Computed values

| Compound | Symmetry | System | Functional | Result | lab value |
|---|---|---|---|---|---|
| Ag2CuTeS4 | I-4 | - | DFT (r2SCAN) | imaginary part of the dielectric constant due to interband transitions at 0.5 eV 11; imaginary part of the dielectric constant due to interband transitions at 0.75 eV 5.7; imaginary part of the dielectric constant due to interband transitions at 1 eV 5.3; imaginary part of the dielectric constant due to interband transitions at 1.25 eV 2.5; imaginary part of the dielectric constant due to interband transitions at 1.5 eV 5.2; imaginary part of the dielectric constant due to interband transitions at 2 eV 15 | - |
| CaNi2AsP | I4mm | - | DFT (r2SCAN) | Bader volume averaged over Ca sites 12.5 Å3; Bader volume averaged over Ni sites 12.6 Å3; Bader volume averaged over As sites 20.1 Å3; Bader volume averaged over P sites 18.1 Å3 | - |
| NaTl | No. 194 | - | DFT (r2SCAN) | ratio of absorption cross-section to particle volume for a small sphere suspended in water at wavelengths of 400 to 700 nm 17 μm²/μm³; ratio of absorption cross-section to particle volume for a small sphere suspended in water at wavelengths of 700 to 1350 nm 3.5 μm²/μm³ | - |
| Sr2TaMoO6 | No. 14 | - | r²SCAN+U | 5d orbital population per Ta atom (occupied states) 2.4; mean energy of the filled tantalum 5d states measured from the valence band edge -5.35 eV; 4d orbital population per Mo atom (occupied states) 4.1; mean energy of the filled molybdenum 4d states measured from the valence band edge -3.17 eV; 2p orbital population per O atom (occupied states) 5.1; mean energy of the filled oxygen 2p states measured from the valence band edge -3.95 eV | - |
| TaH2 | Fm-3m | - | DFT (r2SCAN) | plasma frequency 6.50 eV; √⟨v_F²⟩ 6.08 ×10⁵ m/s; λ × ρ_0 7.33 ×10⁻¹⁶ Ω m² | - |
| HfPd6Te | No. 123 | - | DFT (r2SCAN) | bulk resistivity times mean free path along the axis where the product is largest 21.1 ×10⁻¹⁶ Ω m² | - |
| Ba2GaSi | No. 38 | - | DFT (r2SCAN) | ε_1 at 633 nm 6.9; absorptive part ε_2 of the complex permittivity for 633 nm light 12 | - |
| Mg3CdS4 | No. 215 | - | DFT (r2SCAN) | electric field gradient V_zz at Mg -0.28 ×10²¹ V/m²; Mg-site field-gradient asymmetry parameter 0.00; modulus of the magnesium nuclear quadrupole coupling e²Qq/h 1.32 MHz; position of the highest-frequency peak in the magnesium NQR spectrum 0.397 MHz; electric field gradient V_zz at Cd 0.00 ×10²¹ V/m²; electric field gradient V_zz at S 3.11 ×10²¹ V/m² | - |
| EuYGe2O7 | No. 5 | - | DFT (r2SCAN) | shortest Ge–O bond length 1.75 Å; shortest Y–O bond length 2.24 Å; shortest Eu–O bond length 2.30 Å | - |
| Y2NiRhAl4 | No. 38 | - | DFT (r2SCAN) | ε_1 at 633 nm -1.3; absorptive part ε_2 of the complex permittivity for 633 nm light 17 | - |
| CaMnO3 | No. 63 | - | r²SCAN+U | dE_g/dP 30.5 meV/GPa; calculated volume deformation potential of the band gap a_V -5.92 eV; calculated direct band gap deformation potential ∂E_g,dir/∂ln V -5.92 eV; slope of ln(magnetic moment) vs. ln(volume) 0.52; inverse volume compressibility 194 GPa | CaMnO3 (orthorhombic perovskite, Pnma): bulk modulus 195 GPa (300 K, synchrotron powder XRD in diamond anvil cell) |
| CaPd6Ag5 | Immm | - | DFT (r2SCAN) | plasma frequency 4.75 eV; √⟨v_F²⟩ 6.15 ×10⁵ m/s; λ × ρ_0 15.2 ×10⁻¹⁶ Ω m²; minimum plasma frequency 4.58 eV; highest plasma frequency ω_p in any direction 4.93 eV; best-axis ρλ 13.9 ×10⁻¹⁶ Ω m² | - |
| Nb3SeI3Br4 | No. 156 | - | hybrid DFT (HSE06) | calculated min. direct gap 1.48 eV; calculated E_g^SOC 1.37 eV; calculated E_g^dir (with SOC) 1.37 eV | - |
| Na2RhNpSe4 | No. 10 | - | DFT (r2SCAN) | electron effective mass for density of states calculations 1.1 m0; 300 K effective density of conduction-band states N_C 2.9e+19 per cm³; ΔE to next CB (same spin) 0.01 eV; hole effective mass m_h* 3.2 m0; valence band DOS mass 5.4 m0; hole effective density of states (Nv) at 300 K 3.1e+20 per cm³ | - |
| Au5Bi6 | C2/m | - | r²SCAN+rVV10 | bulk resistivity times mean free path along the axis where the product is largest 19.1 ×10⁻¹⁶ Ω m² | - |
| Na3Ni2PtO6 | C2/m | - | r²SCAN+U | saturation magnetisation μ_0M_s 0.28 T; spin polarization at E_F 100 % | - |
| Sr3Pb3Cu3O8Cl | Pm | - | r²SCAN+rVV10 | calculated E_g^SOC 0.00 eV | - |
| MgFePd6 | P4/mmm | - | DFT (r2SCAN) | shortest Fe–Pd bond length 2.71 Å; NN Pd–Pd separation 2.71 Å; shortest Mg–Pd bond length 2.76 Å | - |
| Ca2MgNi4As3 | P-4m2 | - | DFT (r2SCAN) | avg. Im ε_inter for λ from 800 to 2500 nm 25 | - |
| Cu2CdSnSe2S2 | No. 42 | Mössbauer hyperfine parameters of 119Sn | DFT (r2SCAN) | tin isomer shift referenced to SnO2 or CaSnO3 1.77 mm/s; tin quadrupole splitting Δ -0.17 mm/s; electric field gradient V_zz at Sn 2.07 ×10²¹ V/m²; Sn-site field-gradient asymmetry parameter 0.19 | - |
| CaNi2(P2O7)2 | P1 | - | r²SCAN+U | Bader volume averaged over Ca sites 12.1 Å3; Bader volume averaged over Ni sites 8.7 Å3; Bader volume averaged over P sites 2.8 Å3; Bader volume averaged over O sites 14.5 Å3 | - |
| Ba2GeSi | No. 38 | - | DFT (r2SCAN) | 3p orbital population per Si atom (occupied states) 3.6; mean energy of the filled silicon 3p states measured from the Fermi level -2.12 eV | - |
| KBiMgS3 | No. 11 | - | r²SCAN+rVV10 shifted to the HSE06 gap | long-wavelength refractive index 2.36; high-frequency dielectric constant 5.57; optical constant n at 589 nm 2.55; birefringence in the long-wavelength limit 0.271; birefringence at 589 nm 0.378; Abbe no. 8.9 | - |
| orthorhombic GdCrO3 | - | - | r²SCAN+U | bulk-to-shear modulus ratio 1.98; longitudinal sound velocity 6.66 km/s; transverse elastic wave velocity v_t 3.66 km/s; average sound velocity 4.08 km/s; Θ_D 543 K; minimal lattice thermal conductivity (k_min) 1.6 W/m-K | - |